Calculations on MgCdS2 (magnesium cadmium sulfide) (P3m1) with HSE06 yield a mass per unit volume of 3.461 g/cc and a mean nearest-neighbor separation of 2.477 Å. With r2SCAN, we obtain for gamma′-AlNi3 (+1.6% uniaxial strain along [111], other dimensions held) a density of states N(E) averaged over approximately EF ± 0.2 eV of 0.588 states/eV per atom, a mean carrier speed at the Fermi energy of 3.105 10⁵ m/s, a spin polarisation of the electronic states near the Fermi level of -64.69 % and a max. atomic spin moment ms of 0.331 Bohr magnetons. When unstrained AlNi3 (cubic Cu3Au type (L1_2), Pm-3m) is measured, the ordered moment is 0.075 μB (for Ni, magnetisation). Calculations on Ge6SnSi3C6 (Pm) (+2% biaxial strain in the (001) plane, other dimensions held) with r2SCAN0 yield a calculated direct gap Eg,dir of 1.532 eV. Calculations on CdS (cadmium sulfide) (I-4m2) (on the lattice of MnS) with r2SCAN yield a hole conductivity effective mass (directional harmonic mean) of 0.383 m_e, an elastic stiffness constant C11 of 135.1 GPa, an elastic stiffness constant C12 of 123.2 GPa, an elastic stiffness constant C13 of 127.5 GPa, an elastic stiffness constant C33 of 120.4 GPa and an elastic stiffness constant C44 of 7.90 GPa. Measurements on unstrained CdS (P63mc) find a hole mass of 0.8 m_e (density-of-states). With r2SCAN+rVV10, we obtain for Au2RuBr6 (gold ruthenium bromide) (R-3) an atomic volume of 25.5 Å³ per atom. With CAM-B3LYP, we obtain for In4PSb3 (I-42m) (on the lattice of In4AsSb3) a calculated direct gap Eg,dir of 2.185 eV. Calculations on the Ni-Au compound NiAu (R-3m) with r2SCAN (remark: doubtful) yield a magnetization M of 0.29 Bohr magnetons per atom. Calculations on HfZr2S6 (P-3m1) with LDA yield a ΔEf of -1.50 eV/atom.